Relaxed structures from a DFT study of Fe on Hf's site in HfO2 (P21/c)

They can include metastable forms, forms that only their symmetry keeps from distorting, and reference structures, such as a clean host or a free molecule. Many lattices were held, and may come from another functional.

A supercell with the defect (1 Fe, 23 Hf and 48 O atoms, charge -2, net moment 4 μB), relaxed in r2SCAN:
72
Lattice="5.95 -5.1583 -5.2013 5.95 5.1583 -5.2013 9.3195 0 5.1823" pbc="T T T"
Fe 12.85 0.175 -8.875
O 11.162 1.353 -7.872
O 11.668 -1.392 -7.678
O 8.413 0.838 -6.987
O 13.55 0.877 -6.909
Hf 10.185 -0.206 -6.755
Hf 15.198 -0.215 -6.758
Hf 7.256 2.38 -6.279
Hf 7.278 -2.832 -6.245
O 8.995 -1.719 -6.034
O 14.073 -1.742 -6.012
O 9.002 3.414 -6.033
O 10.8 1.23 -5.304
O 15.885 1.256 -5.318
O 6.179 3.869 -5.157
O 11.299 -1.254 -5.093
O 16.368 -1.251 -5.099
O 6.199 -1.24 -5.094
O 7.978 -3.374 -4.388
O 7.999 1.721 -4.397
O 13.077 1.746 -4.367
Hf 9.678 -2.379 -4.143
Hf 14.817 -2.37 -4.128
Hf 9.718 2.809 -4.122
Hf 14.808 2.801 -4.139
Hf 6.833 0.215 -3.694
Hf 11.917 0.214 -3.694
Hf 17.01 0.218 -3.691
O 18.719 -0.85 -3.451
O 13.646 -0.853 -3.432
O 8.571 -0.827 -3.423
O 8.593 4.264 -3.398
O 10.365 -3.828 -2.725
O 5.272 1.302 -2.728
O 10.358 1.335 -2.716
O 15.433 1.335 -2.724
O 5.802 -1.331 -2.501
O 10.856 -1.326 -2.494
O 15.934 -1.341 -2.501
O 10.899 3.826 -2.499
O 12.66 -4.303 -1.8
O 2.503 0.84 -1.796
O 7.573 0.862 -1.794
O 12.659 0.856 -1.797
Hf 4.218 -0.235 -1.534
Hf 9.292 -0.212 -1.531
Hf 14.38 -0.228 -1.527
Hf 6.408 -2.83 -1.111
Hf 11.498 -2.8 -1.094
Hf 6.391 2.368 -1.092
Hf 11.505 2.374 -1.091
O 8.126 -1.708 -0.818
O 13.196 -1.708 -0.831
O 13.196 3.46 -0.831
O 14.939 -3.843 -0.211
O 4.842 1.244 -0.124
O 15.014 1.238 -0.131
O 9.937 1.252 -0.128
O 5.339 -1.246 0.099
O 10.432 -1.242 0.09
O 12.223 -3.43 0.802
O 7.144 1.719 0.816
O 12.251 1.727 0.792
Hf 13.996 -2.424 1.066
Hf 13.99 2.838 1.058
Hf 5.976 0.21 1.517
Hf 11.101 0.213 1.492
O 12.809 -0.875 1.762
O 7.707 -0.847 1.776
O 9.528 1.309 2.449
O 10.018 -1.333 2.666
Hf 8.462 -0.206 3.683

A supercell with the defect (1 Fe, 47 Hf and 96 O atoms, charge -2, net moment 4 μB), relaxed in r2SCAN:
144
Lattice="-4.2297 10.3166 -5.1886 -4.2297 -10.3166 -5.1886 -6.8102 0 10.3962" pbc="T T T"
Fe -7.511 0.176 -8.851
O -8.693 -1.396 -7.652
O -6.835 -4.304 -6.976
O -6.816 0.873 -6.875
Hf -10.163 -0.203 -6.732
Hf -8.01 -2.796 -6.279
Hf -8 2.335 -6.289
O -6.286 -1.745 -5.991
O -6.281 3.448 -5.997
O -4.567 -9.001 -5.374
O -4.48 -3.903 -5.299
O -9.57 1.246 -5.267
O -4.465 1.255 -5.29
O -4.481 6.392 -5.3
O -9.064 -1.247 -5.066
O -7.27 -3.437 -4.36
O -7.262 6.888 -4.372
O -7.288 1.753 -4.336
Hf -5.506 -7.576 -4.099
Hf -10.631 -2.361 -4.112
Hf -5.55 -2.362 -4.111
Hf -5.552 2.788 -4.113
Hf -5.512 7.991 -4.11
Hf -8.414 -4.955 -3.665
Hf -3.344 -4.939 -3.677
Hf -8.436 0.222 -3.665
Hf -3.342 0.213 -3.675
Hf -8.422 5.382 -3.675
Hf -3.341 5.37 -3.68
O -6.703 -6.027 -3.398
O -11.792 -0.853 -3.402
O -6.714 -0.846 -3.407
O -6.709 4.309 -3.405
O -9.991 -3.833 -2.701
O -4.91 -3.828 -2.702
O -10.002 1.333 -2.683
O -4.92 1.321 -2.703
O -4.908 6.454 -2.716
O -4.971 -8.958 -2.649
O -4.385 -6.475 -2.487
O -9.5 -1.334 -2.475
O -4.42 -1.331 -2.484
O -9.499 3.828 -2.477
O -4.414 3.814 -2.485
O -7.695 -4.316 -1.767
O -2.605 -4.292 -1.781
O -12.78 0.845 -1.773
O -7.71 0.842 -1.757
O -2.621 0.852 -1.787
O -7.697 6.006 -1.771
Hf -5.965 -5.384 -1.519
Hf -11.07 -0.222 -1.499
Hf -5.98 -0.214 -1.511
Hf -5.971 4.942 -1.518
Hf -8.866 -2.804 -1.071
Hf -3.766 -2.789 -1.069
Hf -8.871 2.367 -1.061
Hf -3.762 2.361 -1.073
Hf -8.849 7.527 -1.069
O -7.138 -6.888 -0.807
O -12.217 -1.745 -0.813
O -7.142 -1.737 -0.814
O -2.088 -1.693 -0.807
O -7.142 3.426 -0.813
O -2.076 3.454 -0.807
O -7.138 8.592 -0.806
O -10.413 -3.929 -0.104
O -5.34 -3.905 -0.106
O -10.43 1.242 -0.092
O -5.346 1.251 -0.106
O -10.426 6.41 -0.097
O -5.337 6.407 -0.111
O -9.928 -6.417 0.126
O -4.847 -6.396 0.114
O -9.925 -1.254 0.117
O -4.854 -1.244 0.114
O -9.927 3.91 0.118
O -4.849 3.912 0.114
O -8.123 -8.584 0.825
O -13.213 -3.452 0.819
O -8.131 -3.432 0.829
O -8.131 1.728 0.828
O -3.054 1.734 0.824
O -13.247 1.791 0.839
O -8.126 6.882 0.825
Hf -6.397 -7.52 1.086
Hf -11.509 -2.352 1.103
Hf -6.409 -2.367 1.084
Hf -11.548 2.774 1.089
Hf -6.409 2.793 1.083
Hf -9.298 -4.95 1.535
Hf -9.303 0.21 1.533
Hf -4.199 0.217 1.524
Hf -9.301 5.37 1.533
O -7.566 -6.004 1.786
O -12.626 -0.893 1.819
O -2.501 -0.853 1.78
O -7.565 -0.847 1.781
O -12.645 4.344 1.789
O -7.572 4.305 1.784
O -10.858 -3.83 2.502
O -5.762 -3.827 2.491
O -10.85 1.331 2.504
O -5.774 1.331 2.489
O -10.858 6.502 2.501
O -10.363 -6.495 2.725
O -10.317 -1.333 2.718
O -5.275 -1.334 2.709
O -10.363 3.832 2.728
O -5.273 3.824 2.713
O -10.347 8.993 2.691
O -8.556 -4.301 3.424
O -3.482 0.839 3.422
O -8.549 0.857 3.419
O -8.56 6.003 3.418
Hf -11.928 -5.386 3.699
Hf -6.835 -5.376 3.688
Hf -11.977 -0.212 3.663
Hf -6.834 -0.215 3.678
Hf -11.927 4.944 3.694
Hf -6.845 4.942 3.682
Hf -9.728 -2.786 4.123
Hf -9.727 2.36 4.126
Hf -4.624 2.358 4.116
Hf -9.739 7.547 4.134
Hf -9.727 -7.991 4.17
O -7.994 -6.882 4.373
O -7.995 -1.724 4.384
O -7.997 3.427 4.389
O -6.19 1.246 5.082
O -10.817 9.022 5.25
O -10.796 -6.389 5.316
O -10.796 -1.251 5.316
O -5.696 -1.248 5.299
O -10.783 3.901 5.319
O -8.99 -3.42 6.018
O -8.975 1.716 6.016
Hf -7.267 -2.356 6.281
Hf -7.258 2.789 6.289
Hf -5.056 0.215 6.711
O -8.433 -0.856 6.987
O -8.431 4.291 6.989
O -6.615 1.315 7.666
Hf -7.678 -0.206 8.901

A supercell with the defect (1 Fe, 23 Hf and 48 O atoms, charge -2, net moment 4 μB), relaxed in PBEsol:
72
Lattice="5.9388 -5.1564 -5.1834 5.9388 5.1564 -5.1834 9.2859 0 5.1461" pbc="T T T"
Fe 12.823 0.192 -8.844
O 11.133 1.351 -7.841
O 11.656 -1.386 -7.661
O 8.389 0.819 -6.947
O 13.5 0.85 -6.88
Hf 10.168 -0.214 -6.734
Hf 15.165 -0.222 -6.745
Hf 12.321 2.322 -6.296
Hf 7.238 2.373 -6.258
Hf 7.256 -2.838 -6.224
O 14.048 -1.762 -6.018
O 8.98 -1.74 -6.028
O 8.991 3.396 -6.032
O 10.766 1.228 -5.283
O 15.836 1.252 -5.305
O 11.273 -1.252 -5.09
O 6.192 -1.238 -5.086
O 16.331 -1.247 -5.105
O 6.181 3.874 -5.144
O 7.945 -3.365 -4.355
O 7.974 1.736 -4.371
O 13.035 1.761 -4.349
Hf 9.657 -2.374 -4.133
Hf 14.783 -2.364 -4.128
Hf 9.699 2.813 -4.116
Hf 14.774 2.804 -4.139
Hf 6.811 0.221 -3.684
Hf 11.881 0.219 -3.69
Hf 16.958 0.222 -3.692
O 18.673 -0.837 -3.468
O 8.556 -0.811 -3.433
O 13.618 -0.836 -3.448
O 8.572 4.281 -3.413
O 10.329 -3.826 -2.715
O 5.255 1.309 -2.712
O 10.325 1.336 -2.707
O 15.385 1.336 -2.721
O 5.791 -1.334 -2.506
O 10.83 -1.331 -2.506
O 15.895 -1.344 -2.516
O 10.87 3.821 -2.51
O 12.616 -4.32 -1.792
O 2.491 0.824 -1.778
O 7.543 0.841 -1.778
O 12.616 0.838 -1.791
Hf 4.212 -0.24 -1.534
Hf 9.271 -0.218 -1.536
Hf 14.344 -0.233 -1.538
Hf 11.459 -2.806 -1.102
Hf 6.367 2.362 -1.094
Hf 11.468 2.368 -1.099
O 13.164 -1.724 -0.858
O 13.167 3.444 -0.858
O 8.111 -1.728 -0.842
O 14.888 -3.844 -0.22
O 4.82 1.24 -0.119
O 9.903 1.248 -0.13
O 14.964 1.237 -0.141
O 5.33 -1.244 0.083
O 10.406 -1.239 0.067
O 12.176 -3.411 0.799
O 7.112 1.738 0.819
O 12.209 1.744 0.786
Hf 13.957 -2.418 1.043
Hf 13.957 2.847 1.035
Hf 5.95 0.215 1.502
Hf 11.063 0.219 1.47
O 12.777 -0.857 1.721
O 7.689 -0.829 1.741
O 9.492 1.311 2.434
O 9.99 -1.334 2.632
Hf 8.439 -0.211 3.653
